Calculations on a 2D sheet of CuC$_4$N$_2$H$_4$Cl$_2$ with HSEsol yield a theoretical widest gap in the density of states around E$_F$ of 2.872 eV, a theoretical energy gap between occupied and unoccupied states of 2.872 eV and a largest on-site spin moment of 0.676 Bohr magnetons. Calculations on a neutral Cu$_\text{i}$ center in MgSnO$_2$ (Aem2, orthorhombic) (simulation box of 32 atoms) with r2SCAN yield a theoretical widest gap in the density of states around E$_F$ of 0.919 eV and a theoretical energy gap between occupied and unoccupied states of 0.000 eV. With BEEF-vdW, we obtain for an Y$_\text{Hf}$ center in ferroelectric orthorhombic hafnium oxide (doped with 12.5% yttrium) a theoretical widest gap in the density of states around E$_F$ of 4.384 eV and a theoretical energy gap between occupied and unoccupied states of 0.000 eV. In experiments on undoped HfO2 (amorphous), the band gap is 5.7 eV (electron energy loss spectroscopy). With HSE06, we obtain for La$_3$AgSiSe$_7$ (P6$_3$, hexagonal) a theoretical widest gap in the density of states around E$_F$ of 2.522 eV and a theoretical energy gap between occupied and unoccupied states of 2.522 eV. With vdW-DF-cx, we obtain for a neutral O$_\text{i}$ center in CrN$_2$ (chromium dinitride) (P6$_3$/mmc, hexagonal) (simulation box of 54 atoms) a theoretical widest gap in the density of states around E$_F$ of 0.376 eV and a theoretical energy gap between occupied and unoccupied states of 0.376 eV. Calculations on a neutral H vacancy (site 1 of 2) in Cs5H4Br (C2/m) (30-atom cell) with DSH yield a theoretical widest gap in the density of states around E$_F$ of 3.058 eV, a theoretical energy gap between occupied and unoccupied states of 2.214 eV, a total magnetic moment per cell of 1 Bohr magnetons and a largest on-site spin moment of 0.023 Bohr magnetons. Calculations on ordered Cd$_{0.25}$Hg$_{0.25}$Zn$_{0.5}$S (P$\bar{4}$2m, tetragonal) with LDA yield a theoretical widest gap in the density of states around E$_F$ of 0.737 eV and a theoretical energy gap between occupied and unoccupied states of 0.737 eV. With mBEEF, we obtain for Ga$_2$AlBP$_4$ (P3m1, trigonal) a theoretical widest gap in the density of states around E$_F$ of 1.121 eV and a theoretical energy gap between occupied and unoccupied states of 1.121 eV. Calculations on an O$_\text{Se}$ center (site 3 of 3) in wurtz-stannite MgCu$_2$SiSe$_4$ (1 out of 16) with r2SCAN yield a theoretical widest gap in the density of states around E$_F$ of 1.234 eV and a theoretical energy gap between occupied and unoccupied states of 1.234 eV. Calculations on K2CuBr3 (Pnma) with CAM-B3LYP yield a theoretical widest gap in the density of states around E$_F$ of 6.739 eV and a theoretical energy gap between occupied and unoccupied states of 6.739 eV. With RS-DDH, we obtain for a neutral Cl vacancy (6-fold site) in Rb2NaIrCl6 (I4/m) (30-atom cell) a theoretical widest gap in the density of states around E$_F$ of 3.409 eV, a theoretical energy gap between occupied and unoccupied states of 3.409 eV, a total magnetic moment per cell of 1 Bohr magnetons and a largest on-site spin moment of 0.692 Bohr magnetons. With LDA+U, we obtain for ScVO$_4$ (scandium vanadate) (C2/c, monoclinic) a theoretical widest gap in the density of states around E$_F$ of 2.605 eV and a theoretical energy gap between occupied and unoccupied states of 2.605 eV. In the lab, ScVO4 (I41/amd) shows an optical gap of 3.49 eV (77 K, lowest band of the luminescence excitation spectrum). With PBEsol, we obtain for a neutral Zn interstitial in Cd3ZnS4 (R3m) (32-atom cell) a theoretical widest gap in the density of states around E$_F$ of 0.438 eV and a theoretical energy gap between occupied and unoccupied states of 0.000 eV. With HSE06, we obtain for a Te$_\text{S}$ center (site 2 of 2) in ordered AgBS$_{1.5}$Se$_{0.5}$ (C2, monoclinic) (1 out of 12) a theoretical widest gap in the density of states around E$_F$ of 2.483 eV and a theoretical energy gap between occupied and unoccupied states of 2.483 eV. With HSE12s, we obtain for a Nb$_\text{V}$ center in Sr$_2$V$_2$O$_7$ (strontium pyrovanadate) (C2/m, monoclinic) (1 out of 6) a theoretical widest gap in the density of states around E$_F$ of 5.355 eV and a theoretical energy gap between occupied and unoccupied states of 5.355 eV. When undoped Sr2V2O7 (P-1) is measured, the band gap is 2.97 eV (powder, UV-visible absorption edge). Calculations on an Ir$_\text{Co}$ center in Ca$_3$ScCoO$_6$ (R$\bar{3}$c, rhombohedral) (1 out of 4) with LDA yield a theoretical widest gap in the density of states around E$_F$ of 1.358 eV and a theoretical energy gap between occupied and unoccupied states of 1.358 eV.